Calculated properties

We ran WC on PdBr2 (Pa-3) and found that its density of states within about 0.4 eV of the Fermi level is 0.602 states/eV per atom.
When GaNb$_{4}$O$_{8}$ (No. 216) is calculated with PBEsol, the density of states within about 0.4 eV of the Fermi level is 0.401 states/eV per atom.
We ran HSE06 on HfIr$_{2}$Sc (No. 221) and found that its density of states within about 0.4 eV of the Fermi level is 0.583 states/eV per atom.
We ran v2-sregTM on SrLa3Mg4 (Cmmm) and found that its density of states within about 0.4 eV of the Fermi level is 1.057 states/eV per atom.
We ran vdW-DF2 on Cu2CrSiSe4 (Pmn21) and found that its density of states within about 0.4 eV of the Fermi level is 0.362 states/eV per atom, its spin polarisation near the Fermi level is 98.74 % and its largest spin moment on one atom is 3.576 μB.
We ran rev-vdW-DF2 on C$_{2}$HgN$_{2}$Te$_{2}$ (No. 64) and found that its density of states within about 0.4 eV of the Fermi level is 0.353 states/eV per atom.
When ordered WSe$_{1.6}$Te$_{0.4}$ (No. 156) is calculated with rMS-RPBEl, the density of states within about 0.4 eV of the Fermi level is 0.417 states/eV per atom.
We ran r²SCAN on ordered Ga$_{2.5}$Al$_{0.5}$NAs$_{2}$ (No. 8) ([001] axis strained uniaxially by -3%) (remark: doubtful: the average over energy may be far from the value at the Fermi level itself, and can even change the other way) and found that its density of states within about 0.4 eV of the Fermi level is 0.027 states/eV per atom.
When AuCr$_{2}$Ni (No. 123) ([110] axis strained uniaxially by -1.2%) is calculated with rev-vdW-DF2, the density of states within about 0.4 eV of the Fermi level is 1.059 states/eV per atom and the largest spin moment on one atom is 2.053 μB.
When BPt$_{4}$U (No. 191) is calculated with PBEsol, the density of states within about 0.4 eV of the Fermi level is 1.428 states/eV per atom, the spin polarisation near the Fermi level is 75.04 % and the largest spin moment on one atom is 2.056 μB.
We ran WC on FeGe$_{2}$ (iron digermanide) (No. 123) (magnetic ordering: ferromagnetic) and found that its density of states within about 0.4 eV of the Fermi level is 0.560 states/eV per atom, its spin polarisation near the Fermi level is 16.47 % and its largest spin moment on one atom is 0.164 μB. Experimentally, FeGe2 (tetragonal Al2Cu type, I4/mcm) has an ordered moment of 1.2 μB (for Fe).
When NiPt (No. 10) ([001] axis strained uniaxially by +3%) is calculated with vdW-DF2, the density of states within about 0.4 eV of the Fermi level is 1.506 states/eV per atom, the spin polarisation near the Fermi level is -34.89 % and the largest spin moment on one atom is 0.670 μB. Experimentally, unstrained Ni0.5Pt0.5 (alloy, Fm-3m) has an ordered moment of 0.28 μB (for Ni, magnetic diffuse neutron scattering).
We ran r2SCAN+D3(BJ) on Pt$_{2}$Se$_{10}$Sn$_{3}$ (No. 164) ((0001) in-plane biaxial strain of +2%) and found that its density of states within about 0.4 eV of the Fermi level is 0.128 states/eV per atom, its energy relative to the unstrained cell is 8.548 meV/atom and its mean in-plane stress, positive in tension is 2.804 GPa.
We ran rev-vdW-DF2 on ordered Hf$_{0.5}$Ti$_{1.5}$Sn (No. 164) (remark: doubtful: the average over energy may be far from the value at the Fermi level itself, and can even change the other way) and found that its density of states within about 0.4 eV of the Fermi level is 0.928 states/eV per atom.
When Sn$_{2}$V (No. 70) is calculated with SCAN+rVV10, the density of states within about 0.4 eV of the Fermi level is 0.641 states/eV per atom.
We ran LDA on CrAsSiO (Pmmn) (spins parallel) (remark: doubtful) and found that its density of states within about 0.4 eV of the Fermi level is 0.406 states/eV per atom.
When In$_{2}$Ir (No. 70) ([100] axis strained by -2.25%, remaining dimensions unchanged) is calculated with PBEsol, the density of states within about 0.4 eV of the Fermi level is 0.512 states/eV per atom, the energy relative to the unstrained cell is 6.545 meV/atom and the uniaxial stress, positive in tension is -4.852 GPa.
We ran r²SCAN on thiospinel CuRh$_{2}$S$_{4}$ (remark: doubtful: the average over energy may be far from the value at the Fermi level itself, and can even change the other way) and found that its density of states within about 0.4 eV of the Fermi level is 0.495 states/eV per atom.
We ran AM05 on Y3NiLiCuAl3 (P-62c) (+2.4% biaxial strain in the (0001) plane) and found that its density of states within about 0.4 eV of the Fermi level is 0.813 states/eV per atom.
We ran LDA on MnN (manganese mononitride) (No. 139) ((001) in-plane biaxial strain of +1%) and found that its density of states within about 0.4 eV of the Fermi level is 0.736 states/eV per atom, its largest spin moment on one atom is 2.415 μB, its magnetocrystalline anisotropy (positive for an easy axis) is 0.036 meV/atom, its magnetocrystalline anisotropy per volume (positive for an easy axis) is 0.712 MJ/m³, its orbital moment of the most magnetic element is -0.001 μB and its energy relative to the unstrained cell is 2.434 meV/atom. In experiments on unstrained MnN (theta-MnN, tetragonally distorted NaCl type, I4/mmm), the ordered moment is 3.3 μB (for Mn, 300 K, neutron powder diffraction).
We ran r²SCAN on GeLiPdSc (No. 215) ((111) in-plane biaxial strain of -1%) (remark: doubtful: the cells may differ in a second way, such as a distortion that only some of them made, so their differences needn't come from the stated change) and found that its density of states within about 0.4 eV of the Fermi level is 0.439 states/eV per atom.
When Al$_{2}$CrIn (No. 139) is calculated with PBEsol+SOC, the density of states within about 0.4 eV of the Fermi level is 0.396 states/eV per atom, the largest spin moment on one atom is 2.153 μB and the largest orbital moment on one atom, in size is 0.002 μB.
When FeMn$_{5}$Ni$_{8}$Pt$_{2}$ (No. 2) is calculated with PBEsol, the density of states within about 0.4 eV of the Fermi level is 1.211 states/eV per atom, the spin polarisation near the Fermi level is 13.29 % and the largest spin moment on one atom is 3.244 μB.
When AgCr4MnSe8 (F-43m) is calculated with v2-sregTM, the density of states within about 0.4 eV of the Fermi level is 0.249 states/eV per atom, the spin polarisation near the Fermi level is 85.95 % and the largest spin moment on one atom is 4.087 μB.